First-principles data

Within PET-MAD-S 1.6 (machine-learned potential), Cd$_3$Zn$_5$ [Pmm2] (at 6 GPa) is found to have an atomic volume of 15.9 Å3/atom. InGaO3 [P63/mmc] was studied in PBE, where its atomic volume equals 12.0 Å3/atom. When it is measured, the volume is 11.42 Å³/atom (diffraction). PtNi$_3$SiGe$_3$ [Pm] was studied in PBE, where its atomic volume equals 14.2 Å3/atom. Within PET-OMAD-S+D3(BJ) (machine-learned potential), Mg2SiO4 [Fd-3m] (-1% uniaxial strain along [001]) is found to have an atomic volume of 9.2 Å3/atom. Measurements on unstrained Mg2SiO4 (Fd-3m) find a volume of 9.36 Å³/atom (diffraction). Within PBEsol, TiWRu3Ni3 [Pmm2] (+1.5% biaxial strain in the (100) plane) is found to have an atomic volume of 12.9 Å3/atom. ZrSiC$_2$ [P3m1] was studied in r²SCAN, where its atomic volume equals 13.3 Å3/atom. YScAl2N4 [Cmmm] (at 8 GPa) was studied in PBE, where its atomic volume equals 10.8 Å3/atom. Within PET-OMAD-S (machine-learned potential), SiGe [P3m1] (at 3 GPa) is found to have an atomic volume of 20.5 Å3/atom.